Simulation summary

rhombohedral indium aluminum oxide (InAlO$_{3}$) (R3m, rhombohedral) (+1% uniaxial strain parallel to [11-20]) was studied in PBEsol+D3(BJ), where its volume equals 11.0 Å³ per atom. Within rMS-RPBEl, tetragonal indium aluminum arsenide (In$_{2}$Al$_{3}$As$_{5}$) (I-4m2, tetragonal) (pressurized to 4 GPa) is found to have a volume of 24.2 Å³ per atom. trigonal Ga$_{2}$AlBP$_{4}$ (P3m1, trigonal) (+3% equibiaxial strain in (10-10), other strain components zero) was studied in HSE06, where its calculated smallest direct gap equals 1.240 eV, its energy relative to the unstrained cell equals 24.41 meV/atom and its mean in-plane stress, positive in tension equals 6.693 GPa. Within HISS, tetragonal beryllium cadmium selenide (BeCd$_{4}$Se$_{5}$) (I-4, tetragonal) (lattice fixed to that of BeHg$_{4}$Se$_{5}$) is found to have a calculated smallest direct gap of 2.265 eV. Within PBEsol, rhombohedral ZnGa intermetallic (R-3m, rhombohedral) is found to have a volume of 15.9 Å³ per atom. inverse perovskite Sr$_{3}$NSb (-3% equibiaxial strain in (001), other strain components zero) was studied in HSE06, where its calculated smallest direct gap equals 0.743 eV. As measured, unstrained Sr3NSb (Pm-3m) has a band gap of 1.15 eV (powder, diffuse reflectance). Within PBEsol, monoclinic Nb$_{6}$V intermetallic (C2/m, monoclinic) is found to have a volume of 16.9 Å³ per atom. Within PET-OMat-S (machine-learned potential), RbLiO (P4/nmm) is found to have an elastic constant C11 of 62.27 GPa, an elastic constant C12 of 9.38 GPa, an elastic constant C13 of 0.43 GPa, an elastic constant C33 of 0.69 GPa and an elastic constant C44 of 0.20 GPa. Within PET-OMAD-S (machine-learned potential), Hg5Se3Te2 (R3m) is found to have a lowest optical phonon at the zone centre (negative if imaginary) of 13.66 cm⁻¹. Within r²SCAN, rhombohedral Na$_{2}$SrGeCl$_{6}$ (R3, rhombohedral) (lattice fixed to that of Ag$_{2}$SrGeCl$_{6}$) is found to have a mean distance to the nearest neighbour of 2.708 Å and a mean distance from the Na site to its 6 nearest neighbours of 2.791 Å. Cs2Li2TiTe4 (C222) was studied in PBEsol (remark: doubtful), where its static permittivity equals 9.5. Ti3Fe2In (P4/mmm) was studied in r2SCAN+rVV10, where its density of states within about 0.4 eV of the Fermi level equals 0.584 states/eV per atom. MgSc3Co2 (P4/mmm) was studied in HSE06, where its elastic constant C44 equals 64.33 GPa, its largest spin moment on one atom equals 1.609 μB, its Poisson's ratio (Hill average) equals 0.190, its longitudinal speed of sound in a polycrystal equals 5.845 km/s, its transverse speed of sound in a polycrystal equals 3.615 km/s and its elastic Debye temperature equals 445.2 K. Within HSE06, orthorhombic barium strontium oxide (Ba$_{3}$SrO$_{8}$) (Imm2, orthorhombic) is found to have a shear modulus (Hill average) of 14.82 GPa, a Young's modulus (Hill average) of 40.70 GPa, a highest zone-centre vibration of the computed cell of 952.3 cm⁻¹, a Poisson's ratio (Hill average) of 0.373, a longitudinal speed of sound in a polycrystal of 4.114 km/s and a transverse speed of sound in a polycrystal of 1.850 km/s. Within rev-vdW-DF2, TeSe2 (C2) (at 2 GPa) is found to have a volume of 25.9 Å³ per atom. Within HSE06, Ti2Au2Cu2InAl (P-4m2) is found to have a density of states within about 0.2 eV of the Fermi level of 0.371 states/eV per atom. monoclinic Cu$_{2}$CdTiSTe$_{3}$ (Cm, monoclinic) was studied in HSE06, where its calculated band gap equals 0.95 eV. Within r²SCAN, tetragonal CsNa$_{4}$CuO$_{2}$Se (P4/mmm, tetragonal) is found to have a volume of 23.5 Å³ per atom. tetragonal RbCl$_{2}$F (P4/mmm, tetragonal) (-0.5% uniaxial strain parallel to [100]) was studied in B3LYP, where its calculated smallest direct gap equals 4.233 eV, its energy relative to the unstrained cell equals 0.056 meV/atom and its uniaxial stress, positive in tension equals -0.123 GPa. trigonal Pd$_{2}$In$_{3}$ intermetallic (P-3m1, trigonal) (-2.4% equibiaxial strain in (0001), other strain components zero) was studied in TM, where its density of states within about 0.2 eV of the Fermi level equals 0.269 states/eV per atom. rhombohedral Cd$_{3}$ZnSeTe$_{3}$ (R3m, rhombohedral) was studied in r2SCAN+D3(BJ)-ATM, where its calculated smallest direct gap equals 0.914 eV. Within r²SCAN, tetragonal AuAg$_{2}$In intermetallic (P4/mmm, tetragonal) is found to have a density of states within about 0.2 eV of the Fermi level of 0.273 states/eV per atom, a mean Fermi velocity of 12.53 10⁵ m/s, a shear modulus (Hill average) of 22.20 GPa, a Young's modulus (Hill average) of 62.12 GPa, an elastic constant C11 of 122.6 GPa and an elastic constant C12 of 108.3 GPa. monoclinic cesium calcium cadmium sulfide (Cs$_{2}$CaCd$_{2}$S$_{4}$) (C2/m, monoclinic) was studied in vdW-DF3-opt1, where its mean electron mass equals 0.27 electron masses. Within LDA, monoclinic In$_{4}$NSbAs$_{2}$ (Pm, monoclinic) is found to have a density of states within about 0.4 eV of the Fermi level of 0.145 states/eV per atom.